First-principles data

PBEsol gives a (0 0 1)-oriented barium orthostannate surface (I4/mmm, No. 139) (13.4 Å thin film) a theoretical smallest direct gap of 2.390 eV.

r2SCAN gives a substitutional Ga impurity at the Pb site (Ga_Pb) in TaPbS2 (P63/mmc, No. 194) (dopant: Ga, 25%) a lattice constant a of 3.346 Å, a lattice constant c of 17.70 Å, a mean distance from the doped site to its 2 nearest neighbours of 2.740 Å and a change in volume per atom of -2.312 %.

In experiments on GaAs (F-43m), the volume is 22.59 Å³/atom (diffraction). vdW-DF-cx gives zinc blende gallium arsenide (F-43m, No. 216) a volume of 23.5 Å³/atom.

r2SCAN predicts that a (1 1 0)-oriented Ba2ZnMoO6 surface (Fm-3m, No. 225) (8.7 Å thin film) has an ionization energy of 5.67 eV.

GW (G0W0 from PBE) predicts that In2PAs (P-4m2, No. 115) has a theoretical band gap of 0.58 eV.

PBEsol predicts that SnSi5C4Ge2 (P1, No. 1) has a density of states within about 0.4 eV of the Fermi level of 0.193 states/eV per atom.

PBEsol gives Hf3As2S3 (P-62m, No. 189) a density of states within about 0.2 eV of the Fermi level of 0.165 states/eV per atom.

RPBE predicts that a (11-20)-oriented InGa4Sb5 surface (R3m, No. 160) (4.4 Å thin film) (remark: doubtful: it includes the strain energy of another functional's geometry) has a surface energy of 0.25 J/m2.

PBEsol gives a (0 1 0)-oriented lithium metatitanate surface (Immm, No. 71) (5.9 Å thin film) a mean distance to the nearest neighbour of 1.920 Å, a distance between the film's outermost nuclei of 4.232 Å and a shortest distance between two atoms of 1.854 Å.

r2SCAN gives a neutral Zn antisite on the Te site (Zn_Te) (site 1 of 3) in MgZn5S3Te3 (Pm, No. 6) (periodic cell with 24 atoms) a mean outward shift of the defect site's first shell of neighbours of -0.081 Å and a largest shift of a host atom of 0.459 Å.

PBE gives a neutral Ta vacancy in rock-salt TaC (Fm-3m) (32-atom cell, C-rich) (remark: doubtful: it includes the strain energy of another functional's geometry) a formation energy of 2.79 eV.

PBEsol predicts that a substitutional C impurity at the N site (C_N) (site 1 of 2) in beta-germanium nitride (dopant: C, 12.5%) has a net spin moment of the cell of 1 μB and a largest spin moment on one atom of 0.239 μB.

rev-vdW-DF2 predicts that a neutral Al vacancy (next to 1 N) in GaAlNAs (P3m1) (32-atom cell) has a density of states within about 0.4 eV of the Fermi level of 0.132 states/eV per atom.

LDA gives Ba2Ca2HfTi3O12 (P-4) a volume of 12.0 Å³/atom.

PBE+D3(BJ) predicts that an ultrathin sheet of SnMoS4 (Pmmn, No. 59) (2L) has a density of states within about 0.2 eV of the Fermi level of 0.356 states/eV per atom.

PBE+D3(BJ) predicts that an ultrathin sheet of TaWSe4 (Pmmn, No. 59) (2L) has a mean distance to the nearest neighbour of 2.553 Å, a height between the outermost atoms of 9.752 Å and a mean spacing of the layers of 6.324 Å.

PBEsol gives a (0 1 0)-oriented In2GaSb3 surface (Imm2, No. 44) (13.5 Å thin film) a surface energy of 0.48 J/m2.

Experimentally, bulk Y2C (R-3m) has a band gap of 0 eV (metallic, no gap). r2SCAN predicts that a (11-20)-oriented anti-CdCl2-type diyttrium carbide surface (8.9 Å thin film) has a theoretical band gap of 0.00 eV.

r2SCAN gives IrAgSi2 (Pmn21, No. 31) a density of states within about 0.4 eV of the Fermi level of 0.330 states/eV per atom.

PBEsol gives a substitutional P impurity at the Te site (P_Te) in a sheet of TiPtSe3Te (substitution level 1/6) a substitution energy of 0.74 eV.

PBEsol gives a substitutional Pt impurity at the Au site (Pt_Au) in Nb3Au (Pm-3n, No. 223) (substitution level 1/8) a lattice constant a of 5.165 Å, a mean distance from the doped site to its 12 nearest neighbours of 2.868 Å and a change in volume per atom of -0.289 %.

PBEsol gives a (0 0 1)-oriented C49 titanium disilicide surface (3.6 Å thin film) a surface energy of 1.94 J/m2.

CHGNet 0.3.0 (machine-learned potential) predicts that a (1 0 0)-oriented manganese phosphide surface (Pnma, No. 62) (5.1 Å thin film) has a surface energy of 1.36 J/m2.

PBEsol predicts that HfSnGe2Si2N8 (P1, No. 1) has a static dielectric constant of 15.2.